Simulation summary

1. Sr2AlNbO6 (space group Fm-3m), -1% biaxial strain in the (110) plane: DD-r2SCANH calculated band gap 5.46 eV
2. ordered CaS0.8Se0.2 (space group C2/m): LDA calculated band gap 1.97 eV
3. La4Te2Se2H3F (space group Cm): TASK calculated band gap 2.40 eV
4. InAl2N3 (space group P-3m1), at 1.5 GPa: HSE calculated band gap 3.88 eV
5. CaAu2Si (space group R-3m): r²SCAN calculated band gap 0.00 eV
6. ordered Sn0.5Si0.5PbO4 (space group Immm), on the lattice of SnGe2SiO8: HSE calculated band gap 3.67 eV
7. wurtzite InP, -4.5% biaxial strain in the (10-10) plane, other dimensions held: HSE calculated band gap 1.77 eV [measured: InP (P63mc): band gap 1.42 eV (nanostructure, 300 K, photoluminescence)]
8. Mg4RhPd2Au (space group R-3m), -1% uniaxial strain along [0001]: HISS+SOC calculated band gap 0.00 eV